* antifluorite Rb2Te (Fm-3m), -3% uniaxial strain along [001], other dimensions held: DFT (PBEsol) calculated band-gap energy 1.92 eV [expt.: unstrained Rb2Te (phase not stated): band gap = 3.3 eV]
* tetragonal GaInN2 (No. 115): DFT (PBE) calculated band-gap energy 0.19 eV [expt.: In0.5Ga0.5N (alloy, wurtzite, P63mc): band gap = 1.75 eV (film, 295 K, optical absorption)]